DFT results

According to r²SCAN, RuGa2 (space group Fddd) (on the lattice of FeGa2) has a theoretical band gap of 0.43 eV. Measurements on unstrained RuGa2 (Fddd) find an optical gap of 0.85 eV (298 K). At the r²SCAN level, AgPt<sub>4</sub>Zn<sub>3</sub> (space group #139) shows a theoretical band gap of 0.00 eV. At the r²SCAN level, Sr<sub>2</sub>AuAsO<sub>6</sub> (space group #12) (biaxially strained by -1.5% in the (010) plane) shows a theoretical band gap of 1.94 eV. At the AM05 level, In<sub>3</sub>Ga<sub>3</sub>Al<sub>4</sub>P<sub>6</sub>Sb<sub>4</sub> (space group #8) shows a theoretical band gap of 0.00 eV. According to HSE12, HfNb<sub>2</sub>Cr<sub>2</sub>N<sub>5</sub> (space group #44) has a theoretical band gap of 0.00 eV. At the r²SCAN level, Y4Co3Zn (space group Pmm2) (+0.5% biaxial strain in the (010) plane) (remark: doubtful: it relaxed to a cell whose proportions differ from the given one's by over 8%) shows a theoretical band gap of 0.00 eV. At the r²SCAN level, YCoAl<sub>2</sub> (space group #63) shows a theoretical band gap of 0.00 eV. At the vdW-DF level, TaCo<sub>6</sub>Ti<sub>5</sub> (space group #65) shows a theoretical band gap of 0.00 eV. At the r2SCAN+D3(BJ) level, C5H8F4N2O (space group C2/c) (at 1.5 GPa) shows a theoretical band gap of 4.84 eV. According to MVS, β-tetrathiafulvalene (C<sub>6</sub>H<sub>4</sub>S<sub>4</sub>) (3 GPa) has a theoretical band gap of 1.66 eV. At the SCAN0 level, C<sub>12</sub>H<sub>4</sub>N<sub>2</sub>Se<sub>2</sub> (space group #2) shows a theoretical band gap of 1.76 eV. At the HSE06 level, ScB12 (space group Fm-3m) (at 1.5 GPa) shows a theoretical band gap of 0.00 eV. Experiment gives ScB12 (phase not stated) at ambient pressure a band gap of 0 eV (a metal, no gap). At the MS2 level, YbRh<sub>3</sub>B<sub>2</sub> (space group #191) (remark: 4f levels left out) shows a theoretical band gap of 0.00 eV. At the GW (G0W0 from r2SCAN) level, BeZnSiGeAs<sub>4</sub> (space group #5) (C2 atomic arrangement) shows a theoretical band gap of 1.40 eV. According to LDA, orthorhombic BaSiO<sub>3</sub> (biaxially strained by -2.4% in the (001) plane) has a theoretical band gap of 4.60 eV. At the HISS level, Ta<sub>5</sub>Mn<sub>4</sub>Ni (space group #123) shows a theoretical band gap of 0.00 eV. At the HSE06 level, Sc<sub>2</sub>Pd<sub>2</sub>Pb (space group #127) (biaxially strained by +1.5% in the (110) plane) shows a theoretical band gap of 0.00 eV. At the HSE06 level, VSn2S6 (space group R-3) shows a theoretical band gap of 0.00 eV. At the HSE06 level, Cu<sub>2</sub>HgGeS<sub>4</sub> (space group #42) shows a theoretical band gap of 1.13 eV. Experiment gives Cu2HgGeS4 (high-temperature orthorhombic, Pmn21) a band gap of 1.6 eV. According to GGA-PBEsol, La<sub>4</sub>Ni<sub>8</sub>CuAgSb<sub>6</sub> (space group #121) has a theoretical band gap of 0.00 eV. At the r2SCAN+rVV10 level, WAlSe<sub>4</sub> (space group #65) shows a theoretical band gap of 0.00 eV. At the r²SCAN level, Cd2Al2S2Se3 (space group P-3m1) (on the lattice of Mg2Al2S2Se3) shows a theoretical band gap of 1.04 eV. According to HSE06, Ca2CdZnSe4 (space group I-42m) has a theoretical band gap of 2.55 eV. According to HSE06, Ag<sub>2</sub>CO<sub>3</sub> (space group #11) (under uniaxial strain of +0.75% in the [100] direction) has a theoretical band gap of 1.90 eV. As measured, unstrained Ag2CO3 (monoclinic, P21/m) has a band gap of 2.5 eV. According to HSE06, Zn<sub>4</sub>SnTe<sub>4</sub>Se (space group #8) has a theoretical band gap of 1.61 eV. At the DD-r2SCANH level, CaPdO<sub>3</sub> (space group #194) (8 GPa) shows a theoretical band gap of 3.21 eV. At the DD-RSH-CAM level, β-PbO (space group Pbcm) shows a theoretical band gap of 3.26 eV. In the lab, it shows a band gap of 2.5 eV (orthorhombic beta). At the HSE06 level, W<sub>3</sub>Ta<sub>2</sub>NbAl<sub>2</sub> (space group #6) shows a theoretical band gap of 0.00 eV. At the HSE06 level, CdSe (space group #217) (at the lattice parameters of HgSe) shows a theoretical band gap of 1.88 eV. When unstrained CdSe (hexagonal, P63mc) is measured, the band gap is 1.74 eV. At the sX-LDA level, HfZrMoTiO<sub>8</sub> (space group #16) (uniaxially strained by +1.6% along [010], zero transverse strain) shows a theoretical band gap of 2.13 eV. At the HSE06 level, InGaS<sub>3</sub> (space group #169) (under uniaxial strain of -3% in the [0001] direction) shows a theoretical band gap of 3.27 eV. In experiments on unstrained InGaS3 (P61), the band gap is 2.73 eV (imaging spectroscopic ellipsometry). According to r2SCAN0, MgIn<sub>2</sub>HfO<sub>6</sub> (space group #148) (at the lattice parameters of MgLa<sub>2</sub>HfO<sub>6</sub>) has a theoretical band gap of 4.50 eV.